Calculated properties

Crystal	Space group	Case	Theory	Result	experiment
Sn4AgPd	No. 123	-	r2SCAN	formation energy from the elements -0.10 eV per atom	-
C4H5BrClN3	No. 2	-	rVV10	atomic volume 11.8 Å^3/atom	volume = 11.97 Å³/atom (158 K, diffraction)
Ga2ZrHf	No. 5	-	PET-MAD-S 1.6 (machine-learned potential)	formation energy from the elements -0.66 eV per atom	-
Al2RhNi	No. 44	-	LDA	atomic volume 12.7 Å^3/atom	-
Mo2VHfN4	No. 156	-	PET-MAD-S 1.6 (machine-learned potential)	VRH shear modulus G 173.1 GPa; Young's modulus (Voigt–Reuss–Hill average) 433.8 GPa; C11 442.7 GPa; C12 160.0 GPa; C13 221.5 GPa; C33 592.4 GPa	-
SnCdK2I6	No. 146	-	PBEsol	orientationally averaged effective hole mass (harmonic average) 0.640 m₀; VRH shear modulus G 5.28 GPa; Young's modulus (Voigt–Reuss–Hill average) 14.53 GPa; C11 29.58 GPa; C12 19.11 GPa	-
NiCo3	No. 139	-	MEAM (force field)	atomic volume 11.0 Å^3/atom	-
Al2Ag3Ta	No. 194	with the lattice vectors of TaCu3Al2	HSE06	density of states within about 0.4 eV of the Fermi energy 0.304 states/eV per atom	-
Pd3CoSr2Ge4	No. 115	-	PET-OMat-S (machine-learned potential)	atomic volume 19.7 Å^3/atom	-
AlGaIn3Sb5	No. 44	-	r2SCAN	orientationally averaged effective hole mass (harmonic average) 0.060 m₀	-
IrMn2O4	No. 65	-	PBEsol	density of states within about 0.4 eV of the Fermi energy 0.284 states/eV per atom; spin polarization around the Fermi energy 62.25 %; largest on-site spin moment 3.794 μB	-
AuZnNi8Mg2	No. 115	-	PET-OMat-S (machine-learned potential)	lowest optical phonon frequency at Γ (imaginary shown as negative) 76.81 cm-1	-
BiCaBaBr	No. 166	uniaxial [1-100] strain of -4.5%	LDA (VWN)	electron band mass 0.20 m₀	-
CrMn2Te6	No. 12	-	HSE06	magnetic moment 0.98 μB per atom	-
Mg2Zr2PdAuIn2	P-4m2	-	r2SCAN	atomic volume 19.8 Å^3/atom	-
AlLiO2	No. 194	at p = 4 GPa	HSE06+BSE	ground-state direct-exciton binding energy 0.618 eV; optical gap (lowest bright exciton) 5.237 eV; n at 589 nm including e–h interaction 1.775	AlLiO2 (phase not stated) at ambient pressure: refractive index = 1.6223 (at 589 nm, middle principal value)
Mg3La3NiPd2	P-62m	+2% biaxial strain in the (10-10) plane, other dimensions held	PBEsol	density of states within about 0.2 eV of the Fermi energy 0.785 states/eV per atom; strain energy 7.845 meV/atom; average of the two in-plane principal stresses (tension taken as positive) 2.642 GPa	-
WTaSe4	Cmm2	-	rev-vdW-DF2	atomic volume 21.5 Å^3/atom	-
Al6N5Sb	R3	-	r2SCAN	orientationally averaged effective hole mass (harmonic average) 0.782 m₀; VRH shear modulus G 80.43 GPa; Young's modulus (Voigt–Reuss–Hill average) 204.8 GPa; C11 264.8 GPa; C12 101.3 GPa	-
Mn3N	No. 182	-1.6% biaxial strain parallel to (10-10)	HSE06	calculated bandgap energy 0.00 eV	-
BiMnRb	No. 129	-	rev-vdW-DF2	magnetic moment 0.00 μB per atom	-
1T-PdSe2	-	C2/m starting geometry	LDA	density of states within about 0.2 eV of the Fermi energy 0.419 states/eV per atom; average electron speed at the Fermi level 5.571 10⁵ m/s	-
double perovskite ZnUBa2O6	-	-	HSE06	calculated minimum direct energy gap 3.632 eV	-
Co2Pt3Mo3	No. 25	sheared by +4.5% between the [001] and [100] axes	PBEsol	mean nearest-neighbor separation 2.571 angstrom; shortest center-to-vertex distance in the Mo coordination polyhedron 2.465 angstrom; longest Mo bond length in the first coordination shell 2.933 angstrom	-